[DFT-PBEsol] K₂Cu₂MnCdS₄ in P4̄m2, #115, periodic 1/1 multilayer: magnetization M = 0.50 μB per atom
[DFT (LDA)] Ba2ZnMoO6 in Fm-3m: cell volume per atom = 12.8 A^3/atom
[DFT-r2SCAN] K₂SeBr₃Cl₃ in R3̄m, #166, periodic 2/2 multilayer: ΔEf = -1.20 eV per atom
[MACE-MPA-0 (machine-learned potential)] YTaO₄ in P2₁, #4: polycrystalline shear modulus in the Voigt-Reuss-Hill approximation = 76.65 GPa, Young's modulus E in the Hill approximation = 197.8 GPa, highest zone-center phonon frequency of the computed cell = 761.4 cm⁻¹; vs lab value: YTaO4 (P2/c): Young's modulus 182 GPa (film, nanoindentation)
[PET-OMat-S+D3(BJ) (machine-learned potential)] CuAu-ordered Ga₂AsP, periodic 1/1 multilayer: B0 = 75 GPa
[DFT-PBE] HfTiSi₂O₈ in Cmmm, #65, periodic 2/2 multilayer: avg. distance from Hf to its 6 NNs = 2.067 angstrom
[GLLB-SC] InGaSe₂, freestanding sheet, parallel bilayer, Se-on-Ga stacking: calculated minimum direct band gap = 1.862 eV
[DFT-PBE] PbSiSnGe in Pm, #6, periodic 1/1 multilayer: calculated energy gap = 0.00 eV